{"formula": "CdIn6Sr2", "sg": "#164", "xc": "hybrid DFT (HSE06)", "N(E) within ~0.2 eV of E_F [states/eV per atom]": 0.381}
{"formula": "Pd3Cu3Au2", "sg": "Cmmm", "case": "+2% biaxial strain in the (001) plane, other dimensions held", "xc": "DFT (r2SCAN)", "⟨d_NN⟩ [Å]": 2.699, "shortest bond length from Cu to its first coordination sphere [Å]": 2.641, "distance from copper to the furthest atom in its first coordination sphere [Å]": 2.858}
{"formula": "C2F3N", "sg": "#36", "case": "at 3 GPa", "xc": "r2SCAN+D3(BJ)", "remark": "doubtful", "harmonic mean of the directional hole effective masses [m_e]": 6.385}
{"formula": "AsSe", "sg": "F-43m", "case": "at 4.5 GPa", "observed": "AsSe (P21/c) at ambient pressure: volume = 26.63 Å³/atom (diffraction)", "xc": "vdW-DF-C09", "volume [Å³/atom]": 28.0}
{"formula": "LiScPb2O6", "sg": "R3", "xc": "MACE-MPA-0 (machine-learned potential)", "bulk modulus [GPa]": 89}
{"formula": "Pt6YZr", "sg": "#123", "xc": "MACE-MPA-0 (machine-learned potential)", "volume [Å³/atom]": 17.2}
{"formula": "CdNi2Sc3", "sg": "#123", "xc": "HSEsol", "computed energy gap [eV]": 0.00}
{"formula": "iron(II) oxide (FeO)", "sg": "#139", "xc": "r2SCAN+SOC", "remark": "not the ground state", "net spin moment [μB per atom]": 0.00}